First-principles data

We ran PBE+D3(BJ) on ordered InSe₀.₇₅S₀.₂₅ (#31) and found that its formation energy is -0.5 eV per atom.
When LiSe (#194) is calculated with PBEsol, the formation energy is -0.9 eV per atom.
We ran MACE-MPA-0 (machine-learned potential) on ZrSc7N8 (Fm-3m) and found that its formation energy is -2.0 eV per atom.
We ran r2SCAN on CuPt-ordered InGaSb2 (R3m) and found that its formation energy is -0.2 eV per atom.
We ran rev-vdW-DF2 on ordered WSSe₀.₇₅Te₀.₂₅ (#6) and found that its formation energy is -0.7 eV per atom.
When TaNbP2 (Cm) is calculated with r2SCAN, the formation energy is -1.1 eV per atom.
When Co₂NiRuSi₈ (#25) is calculated with r2SCAN, the formation energy is -0.4 eV per atom.
We ran PBE on Fe₃Ni₂ (#139) and found that its formation energy is 0.0 eV per atom.
We ran PBE+D3(BJ) on InSbTe₃ (#160) and found that its formation energy is -0.2 eV per atom.
We ran LDA on NbWS₃Se (#8) (remark: doubtful: it includes the strain energy of another functional's geometry) and found that its formation energy is -1.1 eV per atom.
When CrB-type CaSi is calculated with PBEsol, the formation energy is -0.6 eV per atom. In the lab, CaSi (Cmcm) shows a formation enthalpy of -99.2 kJ/mol (give or take 0.023, at 298 K, from vapour pressures by Knudsen effusion).
We ran PBEsol on Ni₃RuSi₈ (#221) (remark: doubtful: it includes the strain energy of another functional's geometry) and found that its formation energy is -0.4 eV per atom.
We ran PBE on Ba₂SrSnHf₄O₁₂ (#139) and found that its formation energy is -3.2 eV per atom.
We ran MACE-MPA-0 (machine-learned potential) on CuAl₂S₄ (#160) (remark: doubtful: it includes the strain energy of another functional's geometry) and found that its formation energy is -0.8 eV per atom.
We ran rev-vdW-DF2 on PbGa₂GeTe₂ (#12) and found that its formation energy is -0.1 eV per atom.
When baddeleyite (ZrO₂) is calculated with MACE-MPA-0 (machine-learned potential), the formation energy is -3.5 eV per atom. As measured, it has a formation enthalpy of -258.5 kcal/mol (monoclinic, 298 K).